DFT results

Q: What does r²SCAN give for rhombohedral K2CdSnCl6 (space group R-3, No. 148)?
A: The formation energy is -1.65 eV/atom.

Q: What does r²SCAN give for hexagonal Zr2S (space group P63/mmc, No. 194)?
A: The density of states within about 0.2 eV of the Fermi level is 0.386 states/eV per atom.

Q: What does vdW-DF2 give for tetragonal Lu5In (space group P4/mmm, No. 123)?
A: The density of states within about 0.2 eV of the Fermi level is 1.188 states/eV per atom.

Q: What does r²SCAN give for trigonal LiSnP (space group P3m1, No. 156) (remark: doubtful)?
A: The mean electron effective mass is 0.48 m_e.

Q: What does DD-RSH-CAM give for zinc-blende AlN?
A: The calculated smallest direct gap is 6.294 eV.
Measurements on AlN (F-43m) find a smallest direct gap of 5.93 eV (film, spectroscopic ellipsometry).

Q: What does HISS+SOC give for orthorhombic Ca2GaSi3 (space group Pmm2, No. 25)?
A: The calculated band gap is 0.00 eV.

Task: estimate the r²SCAN result for orthorhombic Nb3Pb (space group Cmcm, No. 63) (remark: without LO-TO splitting).
Answer: highest zone-center phonon frequency 225 cm-1

Q: What does HSE give for tetragonal YCu5Sb (space group P4/mmm, No. 123) (using the YPd5Sb cell parameters)?
A: The density of states within about 0.2 eV of the Fermi level is 0.394 states/eV per atom.

Task: estimate the GGA-PBEsol result for rhombohedral ZnTlAs3O6 (space group R3, No. 146).
Answer: volume 17.4 Å³/atom

Task: estimate the HSE result for tetragonal Mg2NiCu (space group P4/mmm, No. 123).
Answer: calculated band gap 0.00 eV

Task: estimate the GGA-PBEsol result for trigonal PbAg2Se2 (space group P-3m1, No. 164).
Answer: shear modulus (Hill average) 18.23 GPa, Young's modulus (Hill average) 49.82 GPa, elastic constant C11 87.03 GPa, elastic constant C12 50.33 GPa, elastic constant C13 49.45 GPa and elastic constant C33 86.80 GPa

Q: What does GGA-PBEsol give for rhombohedral LaBiAl2O6 (space group R3, No. 146) (under biaxial strain of +1% in the (0001) plane)?
A: The volume is 11.0 Å³/atom.

Q: What does r2SCAN-L give for Zr3Mn3Co3SiGe2 (space group Imm2) (remark: doubtful: it includes the strain energy of another functional's geometry)?
A: The formation energy is -0.27 eV/atom.

Task: estimate the GGA-PBEsol result for monoclinic Na2AgAuF4 (space group Pm, No. 6).
Answer: volume 13.8 Å³/atom

Task: estimate the M06 result for tetragonal K2SCl4IBr (space group I4, No. 79).
Answer: calculated band gap 2.82 eV

Q: What does GGA-PBEsol give for rhombohedral Zr2Ti3Ir (space group R-3m, No. 166)?
A: The volume is 17.8 Å³/atom.

Q: What does GGA-PBEsol give for tetragonal ZrAuRh (space group I4mm, No. 107)?
A: The lowest optical phonon at the zone centre (negative if imaginary) is 117.3 cm⁻¹.

Q: What does HSE06+D3(BJ) give for triclinic Al2Ge4O11 (space group P-1, No. 2) (using the Al2Si4O11 cell parameters)?
A: The calculated band gap is 4.28 eV.

Task: estimate the HISS result for PdTaNbS4Se2 (space group Cm).
Answer: calculated band gap 0.00 eV

Task: estimate the MACE-MPA-0 (machine-learned potential) result for orthorhombic KCd2InTe2Se2 (space group Fmm2, No. 42).
Answer: elastic Debye temperature 137.6 K

Q: What does LDA give for half-Heusler ZrPdGe?
A: The mean electron effective mass is 0.69 m_e.

Task: estimate the GGA-PBEsol result for tetragonal CsN3.
Answer: calculated smallest direct gap 4.207 eV

Task: estimate the r²SCAN result for hexagonal YPt2Ga3 (space group P6/mmm, No. 191).
Answer: density 10.93 g/cm³, mean distance to the nearest neighbour 2.695 Å, lattice constant a 5.342 Å, lattice constant c 4.230 Å and mean distance from the Pt site to its 6 nearest neighbours 2.618 Å

Task: estimate the mTASK result for trigonal InMnGaF6 (space group P312, No. 149).
Answer: largest spin moment on one atom 4.743 μB

Task: estimate the r2SCAN+rVV10 result for tetragonal Co2NiAl (space group P4/mmm, No. 123).
Answer: density of states within about 0.4 eV of the Fermi level 0.701 states/eV per atom, spin polarisation near the Fermi level -61.97 % and largest spin moment on one atom 1.672 μB

Task: estimate the optB88-vdW result for Cu2CaSiSe4 (space group I-42m).
Answer: formation energy -0.70 eV/atom

Task: estimate the r²SCAN result for tetragonal Zr3TiAg2Cu2 (space group I4mm, No. 107).
Answer: density of states within about 0.4 eV of the Fermi level 0.556 states/eV per atom, highest zone-centre vibration of the computed cell 243.7 cm⁻¹ and energy of mixing from Ti2AgCu and Zr2AgCu in the P4mm structure 18.22 meV/atom

Task: estimate the r2SCAN+D3(BJ)-ATM result for Gd2S3-type Y2O3 (space group Pnma).
Answer: mean electronic relative permittivity 4.393 and long-wavelength refractive index (mean over directions) 2.096
Experiment gives Y2O3 (Ia-3) an electronic permittivity of 3.7 (square of refractive index) and a refractive index of 1.9 (at 1000 nm).

Q: What does LDA give for orthorhombic BaSrAl4S4Se4 (space group C222, No. 21) (at 6 GPa)?
A: The calculated smallest direct gap is 3.199 eV.

Task: estimate the r²SCAN result for CrB-type NbB (under biaxial strain of +0.8% in the (001) plane).
Answer: volume 11.6 Å³/atom
When unstrained NbB (Cmcm) is measured, the volume is 11.39 Å³/atom (diffraction).

Q: What does PET-OMAD-S (machine-learned potential) give for orthorhombic Ba2Ag2Al (space group Immm, No. 71)?
A: The bulk modulus is 27 GPa.

Task: estimate the PBE0+SOC result for trigonal CsPbO6I (space group P312, No. 149).
Answer: lowest optical phonon at the zone centre (negative if imaginary) 49.69 cm⁻¹